tetragonal GeO₂, Pnnm before geometry optimization | DFT (PBE) | mass density 6.010 g/cc | mean nearest-neighbour distance 1.892 angstrom | unit-cell parameter a 4.470 angstrom | lattice constant c 2.894 angstrom | minimum pair distance r_min around Ge sites 1.892 angstrom [measured: density 6.277 g/cm³ (rutile), a = 4.396 Å (298 K, X-ray powder diffraction)]
RhPt2Ni (P3m1) | LAK (remark: doubtful: it includes the strain energy of another functional's geometry) | formation energy per atom -0.1 eV atom⁻¹
SnC (R-3m) | DFT (PBE) | mean atomic volume 17 Å³/atom
In₂GaScTe₆ (P-6m2) | DFT (PBEsol) | formation energy per atom -0.3 eV atom⁻¹